Computed values

r2SCAN meta-GGA gives orthorhombic Be₃ZnSe₄ (space group No. 38) a ΔEf of -0.89 eV per atom.
rVV10 predicts that triclinic AsF₄ (space group No. 1) (at 4.5 GPa) (remark: without LO-TO splitting) has a maximum zone-center phonon frequency (no LO-TO splitting) of 703 cm-1.
TASK gives tetragonal CaAl₂Se₄ (space group No. 121) a me* of 0.36 m₀.
Measurements on BiO2 (C2/c) find a = 12.367, b = 5.118, c = 5.567 Å (powder diffraction, on the paper's own axes). r2SCAN meta-GGA predicts that monoclinic BiO₂ (bismuth tetroxide) (space group No. 15) (+3% uniaxial strain along [001]) has a unit-cell parameter a of 12.40 Å, a b of 5.093 Å, a cell length c of 5.777 Å, a density of 9.108 g/cm³, a mean nearest-neighbor separation of 2.110 Å and a minimum distance from O to its nearest neighbors of 2.091 Å.